* L10 PtCo: optB86b-vdW N(E) within ~0.4 eV of EF 1.224 states/eV per atom, spin polarization around the Fermi energy -54.11 %, largest on-site spin moment 1.819 μB; vs observed: ordered moment = 1.7 μB (for Co, on a powder)
* Pt4Ta (I4/m): r2SCAN meta-GGA N(E) within ~0.4 eV of EF 0.940 states/eV per atom
* Al2In4N5As (P3m1): optB88-vdW N(E) within ~0.4 eV of EF 0.059 states/eV per atom
* Pb2Ni2BaO7 (I4/mmm), in the BaNi2Sn2O7 lattice: AM05 N(E) within ~0.4 eV of EF 0.377 states/eV per atom, spin polarization around the Fermi energy -0.75 %, largest on-site spin moment 1.072 μB